DFT results

PBE+D3(BJ) predicts that the (010) facet of Pb3GeSn2 in Imm2, orthorhombic (7.0 Å thick layer) has a calculated bandgap energy of 0.00 eV.
vdW-DF2 predicts that Ta2LuYO8 in P2, monoclinic has a calculated bandgap energy of 4.08 eV.
optB88-vdW gives a (001) film of AuSn4 (about 10 Å thick, with Sb for the outermost Sn) a calculated bandgap energy of 0.00 eV.
GLLB-SC predicts that the (100) facet of Al2GaSbAs2 in I-4m2, tetragonal (4.2 Å thick layer) has a calculated bandgap energy of 2.07 eV.
HSE06@PBE predicts that the (001) facet of rutile HfO2 (8.1 Å thick layer) has a calculated bandgap energy of 4.75 eV. In the lab, bulk HfO2 (monoclinic, P21/c) shows a band gap of 5.7 eV.
LDA (VWN) gives a 2D form of Janus SnSSe in P3m1, trigonal (layer number N = 1) a calculated bandgap energy of 0.79 eV. In experiments on SnSSe (alloy, P-3m1), the band gap is 1.59 eV (nanostructure, diffuse reflectance).
HSE06@PBE predicts that HgK2O2 in I4/mmm, tetragonal has a calculated bandgap energy of 3.60 eV.
r²SCAN+D3(BJ) gives a 2D form of Sn2GeSe6 in P-31m, trigonal (layer number N = 1) a calculated bandgap energy of 0.80 eV.